compound & symmetry & system & theory & remark & volume [Å3/atom] & measured \\
\hline
Ag$_2$CdGeS$_2$Te$_2$ & No. 42 & - & PET-OMat-S (machine-learned potential) & - & 28.1 & - \\
NaAlHfPbO6 & R3 & - & DFT-PBEsol & - & 11.9 & - \\
ordered In$_{0.25}$Ga$_{0.5}$Al$_{0.25}$As & No. 38 & -3% uniaxial strain along [100] & DFT (LDA) & - & 23.2 & - \\
HfMn$_2$O$_6$ & No. 162 & - & DFT (r2SCAN) & not the ground state & 10.2 & - \\
Ti2HfVGe2 & P-4m2 & - & DFT (r2SCAN) & - & 16.6 & - \\
cubic K$_2$LiAlH$_6$ & - & +0.8% biaxial strain in the (001) plane & DFT (r2SCAN) & - & 11.9 & - \\
ZrNi2Cu3 & P6/mmm & - & DFT (r2SCAN) & - & 13.1 & - \\
MnP-type PdSi & No. 62 & -3.6% uniaxial strain along [001] & hybrid DFT (HSE06) & - & 14.5 & unstrained PdSi (Pnma): volume 14.51 Å³/atom (diffraction) \\
MgNi$_2$Al & No. 225 & - & OFR2 & - & 12.4 & - \\
Ir5Ni & P4/mmm & - & DFT-PBEsol & - & 13.5 & - \\
La$_2$Rh & No. 225 & - & PET-OMat-S (machine-learned potential) & - & 29.8 & - \\
Sc$_4$ZrRh & No. 123 & - & hybrid DFT (HSE06) & - & 22.2 & - \\